First-principles data

When Zn substituting for Al in Nb3Mo3PtAl in R3 (1 in 4) is calculated with HSE06, the density of states within about 0.4 eV of the Fermi energy is 0.757 states/eV per atom. When Sn(In) (next to 6 Ag and 2 In) in Sr3Ag8In3 intermetallic in C2/m (1 out of 6) is calculated with r2SCAN, the density of states within about 0.4 eV of the Fermi energy is 0.432 states/eV per atom. When Cs2NbCl4Br2 in I4/mmm is calculated with PBEsol, the density of states within about 0.4 eV of the Fermi energy is 0.807 states/eV per atom, the G_H is 6.49 GPa, the modulus of elasticity (Hill average) is 16.50 GPa, the single-crystal elastic constant C11 is 22.83 GPa, the single-crystal elastic constant C12 is 5.83 GPa and the single-crystal elastic constant C13 is 8.50 GPa. When V(O)^× (site 1 of 2) in iron zinc tin oxide (FeZnSn2O6) in R3 (40 atoms/cell) is calculated with BEEF-vdW, the density of states within about 0.4 eV of the Fermi energy is 0.221 states/eV per atom, the spin polarization P close to the Fermi level is -91.95 %, the net μ_spin per cell is 16.01 μ_B and the maximum spin magnetic moment on a single atom is 3.609 μ_B. When P substituting for N (site 1 of 2) in Zr4N3 in P-1 (1 in 12) is calculated with PBEsol, the density of states within about 0.4 eV of the Fermi energy is 0.382 states/eV per atom. When a neutral Ga vacancy (next to 4 Ga and 7 Ti) in Ti3CuGa3 in C2/m (42-atom cell) is calculated with r2SCAN, the density of states within about 0.4 eV of the Fermi energy is 0.719 states/eV per atom. When Ga substituting for Sn (next to 1 Ge and 3 Sn) in Sn5Ge7 in P3 (1 in 15) is calculated with PBEsol, the density of states within about 0.4 eV of the Fermi energy is 0.142 states/eV per atom. When Pt(Rh) (12-fold site) in LaRh6Sn4 intermetallic in P-6m2 (1 out of 18) is calculated with r²SCAN+SOC, the density of states within about 0.4 eV of the Fermi energy is 0.454 states/eV per atom. We ran PBEsol on Al(Ga) in NbZn2Ga intermetallic in P4/mmm (1 out of 8) and found that its density of states within about 0.4 eV of the Fermi energy is 0.233 states/eV per atom. We ran r2SCAN on In(Mg) (3-fold site) in Ca3Mg7Zn4 intermetallic in C2/m (1 out of 21) and found that its density of states within about 0.4 eV of the Fermi energy is 0.510 states/eV per atom. We ran HSEsol on Mo(Fe) (site 2 of 5) in MnFe5PdNi3 intermetallic in P4mm (x_Mo = 20%) and found that its density of states within about 0.4 eV of the Fermi energy is 0.411 states/eV per atom, its spin polarization P close to the Fermi level is -32.38 %, its net μ_spin per cell is 18.93 μ_B and its maximum spin magnetic moment on a single atom is 3.821 μ_B. When Nb(Ti) (8-fold site) in hexagonal pentatitanium trisilicide (1 out of 30) is calculated with HISS, the density of states within about 0.4 eV of the Fermi energy is 0.373 states/eV per atom. We ran optPBE-vdW on O(F) in PdNF in P-1 (1 out of 12) and found that its density of states within about 0.4 eV of the Fermi energy is 0.312 states/eV per atom. We ran optB86b-vdW on hafnium ruthenium silicide (Hf2RuSi2) in C2/m and found that its density of states within about 0.4 eV of the Fermi energy is 0.491 states/eV per atom. We ran vdW-DF2 on double perovskite Ca2FeReO6 and found that its density of states within about 0.4 eV of the Fermi energy is 0.459 states/eV per atom, its spin polarization P close to the Fermi level is 25.04 % and its maximum spin magnetic moment on a single atom is 0.500 μ_B. Experiment gives it an ordered moment of 4.2 μB (monoclinic double perovskite, low-temperature phase 2, for Fe, 2 K, neutron powder diffraction). We ran HSE06 on La2Fe2GeSi in P4mm and found that its density of states within about 0.4 eV of the Fermi energy is 0.642 states/eV per atom.